DFT results

Formula; Space group; System; Theory; B_0 [GPa]; measured
strontium hexaboride; #221; -; hybrid DFT (HSE06); 154; -
InAl7As7Sb; Cm; -; PET-OMat-S (machine-learned potential); 62; -
Au4GeSb3; #221; -; GAM; 53; -
PdSe2; C2/c; -; HSE06+D3(BJ); 68; -
GdCoIn5; #123; -; PET-OMat-S (machine-learned potential); 65; -
ZrNbAg12Sb2; I4/mmm; -; PET-OMat-S (machine-learned potential); 83; -
NbPd2Au; #166; at the lattice parameters of VPd2Au; PET-MAD-S 1.6 (machine-learned potential); 187; -
Mg2NiGa3; #166; -; DFT (PBEsol); 82; -
Ti2Ru8Zn3InGa2; #139; -; PET-OMat-S (machine-learned potential); 188; -
V7Cu; #139; -; DFT (PBEsol); 195; -
Li3TaS3Te; #160; -; DFT (PBEsol); 11; -
Ti4Mg3; I4/mmm; -; EAM (force field); 78; -
HfMnIr2; #225; -; hybrid DFT (HSE06); 218; -
Cu3BrI2; Imm2; -; PET-OMAD-S (machine-learned potential); 50; -
Fe2Ir2Co2GaSi; #115; -; DFT (PBEsol); 236; -
molybdenum dioxide; #205; at the lattice parameters of RuO2; MACE-MPA-0 (machine-learned potential); 387; -
NaTiTa2O6; #225; -; MACE-MPA-0 (machine-learned potential); 194; -
Ru2CoAl4; #123; -; MACE-MPA-0 (machine-learned potential); 167; -
ZnAg3; Pm-3m; -; DFT (r2SCAN); 104; -
Au15AgSn4; #123; -; DFT (PBEsol); 132; -
rhenium oxytetrafluoride; #15; -; rVV10; 17; -
Rb3FeH6; #225; -; DFT (LDA); 27; -
Mn4CuTe8; F-43m; -; PET-OMat-S (machine-learned potential); 33; -
Ni3Al; I4/mmm; -; CHGNet 0.3.0 (machine-learned potential); 179; Ni3Al (Pm-3m): bulk modulus 173.9 GPa (single crystal)
VRuNiPt; Pmmm; -; MACE-MPA-0 (machine-learned potential); 246; -
NbSCl2; #5; -; PET-OMAD-S+D3(BJ) (machine-learned potential); 35; -
Ti5Pt; #65; -; PET-MAD-S 1.6 (machine-learned potential); 122; -
CdMg5Se6; #156; -; DFT (PBEsol); 49; -
Pb4CdTe5; #71; -; PET-OMat-S (machine-learned potential); 39; -
Ti5Rh3; #229; -; hybrid DFT (HSE06); 188; -
W4Pd; #69; -; MACE-MPA-0 (machine-learned potential); 308; -
carbon diselenide; #136; -; optB88-vdW; 7; -